{"formula": "Li4O", "sg": "R-3m, no. 166", "xc": "r2SCAN", "formation enthalpy [eV atom⁻¹]": -1.03}
{"formula": "CrC3O6", "sg": "R-3, no. 148", "xc": "r2SCAN+U+rVV10", "formation enthalpy [eV atom⁻¹]": -1.46}
{"formula": "Sr3Sc3Sb4", "sg": "C2/m", "xc": "r2SCAN", "formation enthalpy [eV atom⁻¹]": -1.08}
{"formula": "Zr3Al2", "sg": "P42/mnm", "xc": "r2SCAN", "formation enthalpy [eV atom⁻¹]": -0.44, "experiment": "formation enthalpy -245 kJ/mol, or -0.5079 eV/atom (tetragonal Al2Zr3 type (tP20), 298 K, solution calorimetry in liquid Al)"}
{"formula": "SnCo6La12", "sg": "Im-3, no. 204", "xc": "PBEsol", "formation enthalpy [eV atom⁻¹]": -0.18}
{"formula": "Y3Fe2Co4Si6", "sg": "C2/m", "xc": "r2SCAN", "formation enthalpy [eV atom⁻¹]": -0.69}
{"formula": "SnGa4O8", "sg": "P2/m, no. 10", "xc": "r2SCAN+rVV10", "formation enthalpy [eV atom⁻¹]": -2.03}
{"formula": "Sc2Co3Ni5", "sg": "R-3m", "xc": "r2SCAN", "formation enthalpy [eV atom⁻¹]": -0.25}
{"formula": "Sc3In2N5", "sg": "P-3m1", "xc": "r2SCAN", "formation enthalpy [eV atom⁻¹]": -1.27}
{"formula": "Be4SiN4", "sg": "P2/m, no. 10", "xc": "r2SCAN", "formation enthalpy [eV atom⁻¹]": -0.99}
{"formula": "AgGeSiTe4", "sg": "C2/c, no. 15", "xc": "r2SCAN+rVV10", "formation enthalpy [eV atom⁻¹]": -0.06}
{"formula": "Mn2MgTe3", "sg": "P6_3/mcm, no. 193", "xc": "r2SCAN+rVV10", "formation enthalpy [eV atom⁻¹]": -0.69}
{"formula": "TiMoC2", "sg": "P63/mmc", "xc": "r2SCAN", "formation enthalpy [eV atom⁻¹]": -0.63}
{"formula": "YI2", "sg": "I4/mmm, no. 139", "xc": "r2SCAN", "formation enthalpy [eV atom⁻¹]": -1.32}
{"formula": "Hf2GeO2", "sg": "C2/m, no. 12", "xc": "r2SCAN", "formation enthalpy [eV atom⁻¹]": -2.50}
{"formula": "Sn2Ag", "sg": "I4/mcm, no. 140", "case": "non-spin-polarized", "xc": "r2SCAN+rVV10", "formation enthalpy [eV atom⁻¹]": 0.11}
{"formula": "ScMg3N3", "sg": "R-3m, no. 166", "xc": "r2SCAN", "formation enthalpy [eV atom⁻¹]": -1.19}
{"formula": "manganese arsenide", "sg": "Fm-3m, no. 225", "xc": "r2SCAN", "formation enthalpy [eV atom⁻¹]": -0.40, "experiment": "MnAs (P63/mmc): formation enthalpy -56.9 kJ/mol (298.15 K)"}
{"formula": "LaMn2Ge2", "sg": "I4/mmm", "xc": "r2SCAN", "formation enthalpy [eV atom⁻¹]": -0.65}
{"formula": "beta-TeO2", "sg": "Pbca", "xc": "r2SCAN", "formation enthalpy [eV atom⁻¹]": -1.06, "experiment": "formation enthalpy -323 kJ/mol, or -1.12 eV/atom (orthorhombic)"}
{"formula": "Sb2As2Se3", "sg": "R-3m, no. 166", "xc": "r2SCAN+D4", "formation enthalpy [eV atom⁻¹]": -0.15}
{"formula": "MnHgF5", "sg": "C2/c, no. 15", "xc": "r2SCAN+U+rVV10", "formation enthalpy [eV atom⁻¹]": -2.25}
{"formula": "WGa2N4", "sg": "P3m1, no. 156", "xc": "r2SCAN", "formation enthalpy [eV atom⁻¹]": -0.45}
{"formula": "PdMgSb2Te2", "sg": "P2_1, no. 4", "case": "non-spin-polarized", "xc": "r2SCAN+rVV10", "formation enthalpy [eV atom⁻¹]": -0.37}
{"formula": "Cu5Si3", "sg": "C2/m", "xc": "r2SCAN", "formation enthalpy [eV atom⁻¹]": -0.01}
{"formula": "Ag2CuHf", "sg": "P4, no. 75", "xc": "r2SCAN", "formation enthalpy [eV atom⁻¹]": 0.05}
{"formula": "TiCa3BaAs4", "sg": "P-43n, no. 218", "xc": "r2SCAN", "formation enthalpy [eV atom⁻¹]": -1.31}
{"formula": "AgFeO(SeO3)", "sg": "P21", "xc": "r2SCAN+U+rVV10", "formation enthalpy [eV atom⁻¹]": -0.96}
{"formula": "Ag2Cs12S5", "sg": "I4/mmm, no. 139", "xc": "r2SCAN", "formation enthalpy [eV atom⁻¹]": -0.93}
{"formula": "Mg3CuSbF5", "sg": "P2_1, no. 4", "xc": "r2SCAN+rVV10", "formation enthalpy [eV atom⁻¹]": -2.88}
{"formula": "GeAs2S5", "sg": "Pnna, no. 52", "xc": "r2SCAN+rVV10", "formation enthalpy [eV atom⁻¹]": -0.22}
{"formula": "Bi5Ni2ScY2", "sg": "P-4m2, no. 115", "xc": "r2SCAN+rVV10", "formation enthalpy [eV atom⁻¹]": -0.65}